[GW (G0W0@PBE)] scandium indium gallium nitride ScInGaN3 (Imm2): theoretical lowest direct band-gap energy E_dir = 2.204 eV
[DFT (PBEsol)] beta-SbO2 (C2/c), -3% uniaxial strain along [100]: theoretical lowest direct band-gap energy E_dir = 2.391 eV [measured: unstrained SbO2 (Pna21): band gap 3.26 eV (powder, UV-vis absorption at room temperature)]
[PBE0@PBE] Cd6Se5Te (R3), +2% uniaxial strain along [0001]: theoretical lowest direct band-gap energy E_dir = 2.114 eV
[HSE06@PBE] SnGeSi2O8 (C2), -1.5% biaxial strain in the (001) plane: theoretical lowest direct band-gap energy E_dir = 5.153 eV
[PBEsol+D3(BJ)] zinc-blende ZnSe: theoretical lowest direct band-gap energy E_dir = 1.372 eV [measured: band gap 2.69 eV (bulk, UV-Vis absorption)]
[HSE06 hybrid DFT] zinc-blende SiGe (F-43m): theoretical lowest direct band-gap energy E_dir = 2.282 eV
[HSE06@PBE] cadmium zinc telluride CdZnTe2 (R3m), -1% biaxial strain in the (0001) plane: theoretical lowest direct band-gap energy E_dir = 1.348 eV
[GW (G0W0@PBEsol)] cubic LaAlO3, +2% biaxial strain in the (111) plane, other dimensions held: theoretical lowest direct band-gap energy E_dir = 4.868 eV [measured: unstrained LaAlO3 (R-3c): band gap 5.6 eV (single crystal, optical measurement)]
[GW (G0W0@PBE)] Al3PAsSb (Cm), +3% biaxial strain in the (001) plane: theoretical lowest direct band-gap energy E_dir = 1.643 eV
[HSE06@PBE] In3GaP3As (Pmm2): theoretical lowest direct band-gap energy E_dir = 1.157 eV
[DFT (PBE)] mercury lead telluride HgPbTe2 (P-4m2) (remark: doubtful: the gap is so narrow that the bands may be crossed or inverted): theoretical lowest direct band-gap energy E_dir = 0.870 eV
[DFT (PBEsol)] lithium tantalum oxide LiTaO3 (Cmcm): theoretical lowest direct band-gap energy E_dir = 3.474 eV [measured: LiTaO3 (R3c): smallest direct gap 4.9 eV (298 K)]
[PBE+D3(BJ)] SnSiO4 (P2), +1.5% uniaxial strain along [100]: theoretical lowest direct band-gap energy E_dir = 2.204 eV
[GW (G0W0@LDA)] cubic KTaO3, +0.8% biaxial strain in the (001) plane: theoretical lowest direct band-gap energy E_dir = 4.245 eV [measured: unstrained KTaO3 (Pm-3m): smallest direct gap 4.35 eV (single crystal, spectroscopic ellipsometry)]
[GFN1-xTB (tight binding)] open-framework Si (Si24) (Cmcm), at 2 GPa: theoretical lowest direct band-gap energy E_dir = 0.508 eV [measured: Si (Cmcm) at ambient pressure: smallest direct gap 1.51 eV (single crystal, optical absorption)]
[DFT (PBE)] Cu4SiCO6 (C2), at 8 GPa: theoretical lowest direct band-gap energy E_dir = 1.502 eV
[r2SCAN meta-GGA] Ge2N2O (Cmc21): theoretical lowest direct band-gap energy E_dir = 3.300 eV
[DFT (PBEsol)] zinc lanthanum oxide ZnLa2O4 (I4/mmm): theoretical lowest direct band-gap energy E_dir = 2.480 eV
[HSE03] Cd4PTe2Br (Pmm2), +1.6% uniaxial strain along [100]: theoretical lowest direct band-gap energy E_dir = 0.941 eV
[HSE06 hybrid DFT] BaPbPI (Pmm2), at 0.5 GPa: theoretical lowest direct band-gap energy E_dir = 1.263 eV
[HSE06@PBE] K2Zn3P2Br2 (Ima2): theoretical lowest direct band-gap energy E_dir = 3.048 eV
[DFT (PBE)] cubic perovskite CaHfO3: theoretical lowest direct band-gap energy E_dir = 4.047 eV
[DFT (PBE)] Ga3P3H2, atomically thin sheet: theoretical lowest direct band-gap energy E_dir = 1.446 eV
[r2SCAN+rVV10] Pb4SSeTe2 (P2/m): theoretical lowest direct band-gap energy E_dir = 0.869 eV
[DFT-LDA] monoclinic HfO2: theoretical lowest direct band-gap energy E_dir = 3.897 eV [measured: smallest direct gap 5.61 eV (monoclinic, powder, 300 K, diffuse reflectance)]
[r2SCAN meta-GGA] Sr2Mn2O5 (Pbam), spins alternating (100) planes: theoretical lowest direct band-gap energy E_dir = 0.960 eV
[DFT (PBEsol)] paraelectric LiNbO3 (R-3c), +1.5% biaxial strain in the (0001) plane: theoretical lowest direct band-gap energy E_dir = 2.616 eV [measured: unstrained LiNbO3 (R3c): smallest direct gap 4.3 eV (single crystal, 298 K, direct transition)]
[PBE+D3] Ga3PAsSb (Imm2): theoretical lowest direct band-gap energy E_dir = 0.180 eV
[DFT (PBE)] barium calcium titanium oxide BaCaTi2O6 (Amm2): theoretical lowest direct band-gap energy E_dir = 2.789 eV
[r2SCAN+rVV10] gallium aluminum nitride Ga3Al2N5 (R3m), +1.5% biaxial strain in the (0001) plane: theoretical lowest direct band-gap energy E_dir = 2.640 eV [measured: Al0.4Ga0.6N (alloy, wurtzite, P63mc): band gap 4.22 eV (film, 295 K, optical transmission)]
[HSE06@PBE] Cs4TlF5 (C2/m): theoretical lowest direct band-gap energy E_dir = 5.948 eV
[GW (G0W0@PBE)] galena (PbS), +1% biaxial strain in the (001) plane, other dimensions held: theoretical lowest direct band-gap energy E_dir = 0.885 eV [measured: unstrained PbS (rocksalt, Fm-3m): smallest direct gap 0.41 eV (300 K)]